DFT results

| crystal | symmetry | system | method | result | experimental value |
|---|---|---|---|---|---|
| AgP₂BiSe₆ | - | free-standing 2D crystal | AM05 | E_vac − E_CBM 4.04 eV | - |
| Pd₄FeMn₃ | P2/m, no. 10 | -0.5% biaxial strain parallel to (001) | r²SCAN | density of states N(E) averaged over approximately EF ± 0.2 eV 0.471 states/eV per atom; near-EF spin polarization -50.43 %; maximum local spin moment 4.048 μB | - |
| GaAlV₄ | Cmmm, no. 65 | - | r²SCAN | V/N 13.9 Å^3/atom | - |
| CoBaO₂ | Cmme, no. 67 | +0.75% biaxial strain parallel to (010) | GGA-PBEsol | length of lattice vector a 5.472 Å; unit-cell edge length b 5.418 Å; unit-cell parameter c 7.716 Å; mass density 6.629 g cm⁻³; average nearest-neighbor distance ⟨dNN⟩ 2.159 Å; minimum first-shell coordination distance d_min of Ba 2.657 Å | - |
| HgAgF₅ | Immm, no. 71 | - | optB86b-vdW | calculated band gap 0.00 eV | - |
| wolframite-type magnesium molybdate | P2/c, no. 13 | - | TASK | electron effective mass 2.01 mₑ | - |
| C₆H₈N₁₀O₁₀ | P1̄, no. 2 | under 1.5 GPa | r²SCAN+D3(BJ) | V/N 9.2 Å^3/atom | C6H8N10O10 (P-1) at ambient pressure: volume 10.11 Å³/atom (173 K, diffraction) |
| Ta₂Li₂SeTe₃ | P3m1, no. 156 | - | GGA-PBEsol | lowest zone-center optical phonon frequency (negative if imaginary) 31.66 cm⁻¹ | - |